According to PBEsol, AlSc2InN4 (space group I4/mmm) has a volume per atom of 10.9 Å³/atom.
According to PET-OMat-S (machine-learned potential), TaPbSeS (space group P31m, #157) has a volume per atom of 23.6 Å³/atom.
According to LDA, CuIr (space group P4/mmm, #123) has a volume per atom of 12.6 Å³/atom.
At the MACE-MPA-0 (machine-learned potential) level, ZrNb₂CN₂ (space group Immm, #71) shows a volume per atom of 11.5 Å³/atom.
At the PET-OMat-S (machine-learned potential) level, Hf₂CSi (space group Pmn2₁, #31) shows a volume per atom of 16.2 Å³/atom.
Measurements on KCaCO3F (P-6m2) find a volume of 14.34 Å³/atom (295 K, diffraction). According to MACE-MPA-0 (machine-learned potential), KCaCO₃F (space group P6̄m2, #187) has a volume per atom of 14.9 Å³/atom.
At the SevenNet-l3i5 (machine-learned potential) level, AlSc₂GaN₄ (space group I4/mmm, #139) shows a volume per atom of 10.5 Å³/atom.
According to MACE-MPA-0 (machine-learned potential), In₄Ga₂As₅P (space group Cm, #8) has a volume per atom of 27.1 Å³/atom.
At the SevenNet-0 (machine-learned potential) level, Si₂CGe (space group Pmn2₁, #31) shows a volume per atom of 14.9 Å³/atom.
As measured, SrSi (Cmcm) has a volume of 27.64 Å³/atom (diffraction). According to PET-MAD-S 1.6 (machine-learned potential), SrSi (space group Cmcm) has a volume per atom of 27.7 Å³/atom.
According to PBE, Ca₄Si₆BC (space group R3, #146) has a volume per atom of 18.3 Å³/atom.
According to LDA, TaMoSe₄ (space group Cm, #8) has a volume per atom of 20.0 Å³/atom.
Experimentally, AlAs (F-43m) has a volume of 22.67 Å³/atom (diffraction). At the PBE level, wurtzite aluminium arsenide shows a volume per atom of 23.6 Å³/atom.
As measured, LuS (Fm-3m) has a volume of 19.12 Å³/atom (diffraction). According to PBEsol, LuS (space group P63/mmc) has a volume per atom of 19.1 Å³/atom.
Measurements on Ca3PbO (Pm-3m) find a volume of 22.77 Å³/atom (diffraction). At the LAK level, antiperovskite Ca₃PbO shows a volume per atom of 23.4 Å³/atom.
According to PBEsol, ordered In₀.₅Ga₀.₅Sb (space group P3m1, #156) has a volume per atom of 31.6 Å³/atom.
At the PBE level, Ga4PN3 (space group P-43m) shows a volume per atom of 13.8 Å³/atom.
According to EAM (force field), NiCu₅ (space group C2/m, #12) has a volume per atom of 11.8 Å³/atom.
At the r2SCAN level, HfZrCo₂Ni₂Si₄ (space group C2/m, #12) shows a volume per atom of 13.3 Å³/atom.
As measured, HfSiO4 (I41/amd) has a volume of 10.73 Å³/atom (diffraction). At the MACE-MPA-0+D3(BJ) (machine-learned potential) level, hafnium(IV) silicate (space group I4₁/amd, #141) shows a volume per atom of 10.8 Å³/atom.
At the PBEsol level, HfMoCN (space group P3m1, #156) shows a volume per atom of 10.9 Å³/atom.
When HfGeO4 (I41/a) is measured, the volume is 10.34 Å³/atom (diffraction). At the LDA level, hafnium germanate (space group Cmmm, #65) shows a volume per atom of 10.7 Å³/atom.
Measurements on LaSi (Pnma) find a volume of 25.16 Å³/atom (diffraction). According to PET-MAD-S 1.6 (machine-learned potential), FeB-type lanthanum monosilicide has a volume per atom of 25.5 Å³/atom.
According to PET-OMAD-S (machine-learned potential), CdHgZn2P2Cl2 (space group Pmm2) has a volume per atom of 24.3 Å³/atom.